{"formula": "low cristobalite (SiO2)", "case": "+1% biaxial strain in the (100) plane", "xc": "PBEsol", "static dielectric constant ε_0": 4, "expt.": "unstrained SiO2 (cristobalite, P41212): static permittivity 3.81 (ceramic, microwave frequency)"}
{"formula": "cubic BaTiO3", "xc": "LDA", "calculated VBM–CBM gap [eV]": 1.8, "expt.": "band gap 3.41 eV (thermal gap from high-temperature equilibrium conductivity (above 600 C), conductivity minimum vs PO2)"}
{"formula": "Sr2Pd2In", "sg": "C2/c", "case": "+4.5% biaxial strain in the (100) plane", "xc": "LAK", "DOS near E_F (about ±0.2 eV) [states/eV per atom]": 0.420}
{"formula": "In3Al3P3Sb2As", "sg": "Amm2", "xc": "PBE", "DOS near E_F (about ±0.4 eV) [states/eV per atom]": 0.041, "relative energy E_rel (reference: Pmm2 ordering) [meV/atom]": -4.921}
{"formula": "Fe2PtPd", "sg": "P4/mmm", "xc": "r2SCAN", "magnetic moment [μB per atom]": 1.8}
{"formula": "Sc2Ge2Te5", "sg": "P-3m1", "xc": "LDA", "remark": "doubtful", "orientationally averaged effective hole mass (harmonic average) [mₑ]": 0.632}
{"formula": "In2Ga2P3Sb", "sg": "Amm2", "case": "-0.8% uniaxial strain along [100]", "xc": "r2SCAN", "strain-induced change in total energy [meV/atom]": 0.491, "uniaxial stress (tension positive) [GPa]": -0.793}
{"formula": "Mn2NCl", "sg": "P3m1", "case": "spins ferromagnetic", "xc": "PBE", "magnetic moment [μB per atom]": 0.9}
{"formula": "paraelectric PbBi2Nb2O9", "case": "at 16 GPa", "xc": "PBE+D3(BJ)", "unit-cell parameter a [Å]": 3.868, "lattice parameter c [Å]": 22.77, "calculated density [g/cm³]": 9.310, "mean nearest-neighbor separation [Å]": 2.069, "distance from lead to the closest atom in its first coordination shell [Å]": 2.716, "distance from lead to the furthest atom in its first coordination sphere [Å]": 2.735, "expt.": "PbBi2Nb2O9 (I4/mmm) at ambient pressure: a = 3.887, c = 25.53 Å (diffraction)"}
{"formula": "PbF2", "sg": "Fm-3m", "case": "+3% biaxial strain in the (111) plane", "xc": "LDA", "mean atomic volume [Å³/atom]": 17, "expt.": "unstrained PbF2 (Fm-3m): volume 18.02 Å³/atom (diffraction)"}
{"formula": "ordered Cr2S1.5Se1.5", "sg": "R3", "case": "+1.6% uniaxial strain along [0001], other dimensions held", "xc": "PBE", "calculated VBM–CBM gap [eV]": 0.2}
{"formula": "AgNO3", "sg": "R-3c", "xc": "r2SCAN", "calculated density [g/cm³]": 4.340, "mean nearest-neighbor separation [Å]": 1.499, "unit-cell parameter a [Å]": 5.155, "mean bond length between the Ag site and its 6 nearest neighbours [Å]": 2.435, "expt.": "a = 5.203, c = 17.045 Å (calcite type (NaNO3 structure), hexagonal cell, 437 K); AgNO3 (Pbca): density 4.35 g/cm³ (298 K)"}
{"formula": "NaMg14V", "sg": "P-6m2", "case": "+0.8% biaxial strain in the (0001) plane", "xc": "PBEsol", "unit-cell parameter a [Å]": 6.389, "lattice parameter c [Å]": 10.20, "calculated density [g/cm³]": 1.907, "mean nearest-neighbor separation [Å]": 3.081, "distance from magnesium to the closest atom in its first coordination shell [Å]": 3.034, "distance from magnesium to the furthest atom in its first coordination sphere [Å]": 3.248}
{"formula": "In3Se2S", "sg": "Cm", "case": "+1% biaxial strain in the (100) plane", "xc": "PBE0@PBE", "calculated smallest valence-to-conduction band gap at the same k-point [eV]": 1.548}
{"formula": "Mn6IrNiN2", "sg": "P4/mmm", "xc": "LDA", "mean atomic volume [Å³/atom]": 10}
{"formula": "Sn5C3Ge2", "sg": "P3m1", "xc": "PET-MAD-S 1.6 (machine-learned potential)", "Voigt–Reuss–Hill shear modulus [GPa]": 16.73, "polycrystalline Young's modulus (Hill) [GPa]": 44.22, "elastic tensor component C11 [GPa]": 111.7, "elastic tensor component C12 [GPa]": 55.17, "elastic tensor component C13 [GPa]": 14.92, "elastic tensor component C33 [GPa]": 41.62}
{"formula": "rhombohedral Al4C3", "xc": "r2SCAN", "average electron effective mass [mₑ]": 0.35}
{"formula": "ordered Al0.75Ga0.25N", "sg": "Pm-3m", "case": "+0.75% biaxial strain in the (001) plane", "xc": "LAK", "strain-induced change in total energy [meV/atom]": 1.048, "average in-plane normal stress (+ tensile, − compressive) [GPa]": 3.345}
{"formula": "B2 NiAl", "sg": "Pm-3m", "case": "-2% uniaxial strain along [111]", "xc": "PBE", "unit-cell parameter a [Å]": 2.881, "calculated density [g/cm³]": 5.954, "mean nearest-neighbor separation [Å]": 2.454, "distance from aluminum to the closest atom in its first coordination shell [Å]": 2.454, "distance from aluminum to the furthest atom in its first coordination sphere [Å]": 2.508, "average strain perpendicular to the loading direction [%]": 0.406, "expt.": "unstrained NiAl (B2, Pm-3m): a = 2.881 Å; unstrained NiAl (Pm-3m): density 5.88 g/cm³ (polycrystal, 99.5% dense, field-sintered)"}
{"formula": "AgIr3Ni2", "sg": "P3m1", "xc": "RPBE", "DOS near E_F (about ±0.2 eV) [states/eV per atom]": 1.287, "spin polarization near E_F [%]": -23.78, "largest atomic spin magnetic moment [μ_B]": 0.840}
{"formula": "BeZnSeTe", "sg": "P3m1", "case": "+1.5% biaxial strain in the (0001) plane", "xc": "PET-OMat-S (machine-learned potential)", "mean atomic volume [Å³/atom]": 24}
{"formula": "TiSnS3Se", "case": "sheet", "xc": "LDA", "remark": "doubtful", "vacuum work function [eV]": 6.1}
{"formula": "L12 Ni3Si", "case": "on the lattice of Ni3Ge", "xc": "revTPSS", "remark": "doubtful", "DOS near E_F (about ±0.2 eV) [states/eV per atom]": 0.490}
{"formula": "Ga4PN2Sb", "sg": "I-42m", "xc": "r2SCAN", "DOS near E_F (about ±0.2 eV) [states/eV per atom]": 0.132}